A two-dimensional (2D) nanosheet of Sb2SSe2 (double layer, interlayer rotation 180°, Se–Se eclipsed across the interface) was studied in DFT-LDA, where its electron affinity χ equals 4.93 eV. the Mn-Co-Ga compound MnCo3Ga4 [P4/mmm] was studied in DFT (PBEsol), where its calculated band gap equals 0.00 eV. Within DFT (PBEsol), the Hf-Rh-Au compound Hf2RhAu3 [P4mm] is found to have an enthalpy of formation of -0.70 eV atom⁻¹. Within MACE-MPA-0 (machine-learned potential), TiAl2 [Cmmm] is found to have an atomic volume of 15.8 Å3/atom. Experiment gives TiAl2 (Cmmm) a volume of 16.09 Å³/atom (diffraction). Within DFT (PBEsol), TiTaCN [C2/m] is found to have an atomic volume of 10.2 Å3/atom. the rhenium tungsten telluride ReWTe4 [P-3m1] (superlattice with a 2 + 2 repeat) was studied in DFT-LDA, where its magnetization M equals 0.00 μB/atom. Within PET-MAD-S 1.6 (machine-learned potential), CMo2 [P-3m1] is found to have an enthalpy of formation of -0.09 eV atom⁻¹. Experiment gives CMo2 (phase not stated) a formation enthalpy of -11 kcal/mol (298 K, combustion calorimetry). Within N12-SX, a sheet of BSe (two layers, turned 180°, Se over B) is found to have an electron affinity χ of 2.57 eV. the hafnium boride Hf2B [R-3m] was studied in r2SCAN meta-GGA, where its mass density equals 12.63 g/cm3, its ⟨d_NN⟩ equals 2.464 Å, its cell parameter a equals 3.162 Å, its unit-cell parameter c equals 33.51 Å and its average distance d_avg from Hf to the 6 nearest atoms equals 2.807 Å. L12 Rh3Ti was studied in r2SCAN meta-GGA, where its atomic volume equals 14.0 Å3/atom. In the lab, Rh3Ti (Pm-3m) shows a volume of 13.96 Å³/atom (diffraction). Within rMS-RPBEl, Cs2BiSbTe4 [Pm] (1 + 1 superlattice) is found to have a CBM effective mass of 0.15 m0. Y2C3N6 [C2/m] was studied in TPSS, where its calculated band gap equals 2.62 eV. the Nb-Co compound Nb2Co [I4/mcm] was studied in r2SCAN+rVV10 (remark: doubtful: it includes the strain energy of another functional's geometry), where its enthalpy of formation equals -0.11 eV atom⁻¹. Within SevenNet-l3i5+D3(BJ) (machine-learned potential), Hg2Cd2SeTe3 [P3m1] (superlattice with a 4 + 4 repeat) is found to have an enthalpy of formation of -0.25 eV atom⁻¹. orthorhombic silicon disulfide was studied in HSE06+D3, where its Hill shear modulus equals 6.94 GPa, its Young's modulus (Voigt–Reuss–Hill average) equals 17.72 GPa and its Hill-averaged Poisson ratio equals 0.277. A two-dimensional (2D) nanosheet of Te2Se was studied in rVV10 (remark: doubtful), where its E_vac − E_VBM equals 5.88 eV. Within r2SCAN meta-GGA, GaAlO3 [R3c] is found to have a calculated band gap of 4.74 eV. Experiment gives GaAlO3 (alloy, R-3c) a band gap of 6.45 eV (film, XPS energy-loss onset). Within r2SCAN meta-GGA, WRh2Cu [I4/mmm] is found to have an atomic volume of 13.7 Å3/atom. K6OSe2 [P-3m1] was studied in HSE06+BSE, where its E_b (lowest direct exciton) equals 0.694 eV and its lowest bright exciton energy equals 2.079 eV. Within rev-vdW-DF2, the Rh-Mg-In compound Rh3Mg2In [P4/mmm] (remark: doubtful: it includes the strain energy of another functional's geometry) is found to have an enthalpy of formation of -0.47 eV atom⁻¹. Within HISS+SOC, Ti4WRu3 [P4/mmm] is found to have an atomic volume of 14.6 Å3/atom. Within r2SCAN meta-GGA, the Cu-Pt-Al compound CuPtAl3 [P2/m] (superlattice with a 1 + 1 repeat) is found to have an average distance d_avg from Cu to the 11 nearest atoms of 2.647 Å and an average distance d_avg from Pt to the 11 nearest atoms of 2.663 Å. Within PBEsol+U+SOC, Gd2Ir3Rh3C2 [R-3m] (1 + 1 superlattice) is found to have a magnetization M of 1.39 μB/atom. zinc thiogallate [P-42m] was studied in HLE17 (remark: doubtful), where its hole conductivity effective mass (directional harmonic mean) equals 0.714 m0.